Ga2NP [Pmc21], on the lattice of Al2NP
functional: M06-HF
calculated band gap: 6.32 eV

Rb3Cr3Se2S4 [P1]
functional: r2SCAN meta-GGA
remark: doubtful
hole mass (harmonic mean over directions): 3.542 m_e

GeSi4Sn3 [Cm], -1% uniaxial strain along [100]
functional: r2SCAN meta-GGA
lattice constant a: 8.260 Å
lattice constant b: 8.284 Å
lattice constant c: 5.943 Å
density: 4.419 g/cm³
mean distance to the nearest neighbour: 2.481 Å
shortest distance from Sn to its first shell of neighbours: 2.569 Å

Rh2Ta [Cmmm], +1.6% biaxial strain in the (001) plane
functional: HSEsol+SOC
calculated band gap: 0.00 eV

zinc-blende AlP, -0.5% biaxial strain in the (110) plane
functional: OFR2
volume: 20.2 Å³/atom

BaO6PdSb [P312]
functional: SevenNet-0 (machine-learned potential)
volume: 16.1 Å³/atom

CsNdO2 [R-3m], at 8 GPa
functional: vdW-DF2
remark: doubtful: the cell isn't fully relaxed; without LO-TO splitting
highest zone-center phonon frequency: 449 cm-1

Cd4Hg2S4SeTe [P1]
functional: MACE-MPA-0 (machine-learned potential)
remark: without LO-TO splitting
highest zone-center phonon frequency: 252 cm-1

Cu3RuTi4 [P4mm]
functional: HSE06 hybrid DFT
volume: 14.5 Å³/atom

Y2AgAuTe [P-6m2], at 1.5 GPa
functional: MACE-MPA-0 (machine-learned potential)
remark: without LO-TO splitting
highest zone-center phonon frequency: 188 cm-1

Cd3Mg2Se4Te2Zn [P1]
functional: r2SCAN meta-GGA
transverse speed of sound in a polycrystal: 1.862 km/s
elastic Debye temperature: 202.8 K

BiNaO6Sn2 [R3]
functional: HSE03+SOC
bulk modulus: 130 GPa

chalcopyrite AgGaS2 [I-42d], +1.5% uniaxial strain along [001]
functional: r2SCAN+D3(BJ)
lowest optical phonon at the zone centre (negative if imaginary): 32.56 cm⁻¹
mean electronic relative permittivity: 6.269
long-wavelength refractive index (mean over directions): 2.504
measured: unstrained AgGaS2 (I-42d): electronic permittivity = 5.7 (optical reflectivity); unstrained AgGaS2 (chalcopyrite, I-42d): refractive index = 2.32

Br2Sr [Pnma]
functional: DFT-LDA
volume: 31.7 Å³/atom
measured: volume = 37.65 Å³/atom (diffraction)

KLaSe2 [R-3m]
functional: DFT (PBEsol)
lowest optical phonon at the zone centre (negative if imaginary): 93.18 cm⁻¹
mean lattice thermal conductivity at 300 K: 3.556 W/(m K)
lattice thermal conductivity across the c axis at 300 K: 4.583 W/(m K)
lattice thermal conductivity along the c axis at 300 K: 1.503 W/(m K)
mean lattice thermal conductivity at 300 K with a single isotope of each element: 3.624 W/(m K)

SrCdSn2O6 [R3]
functional: DFT (PBEsol)
mean electronic relative permittivity: 4.460
long-wavelength refractive index (mean over directions): 2.112
birefringence (extraordinary less ordinary index): -0.062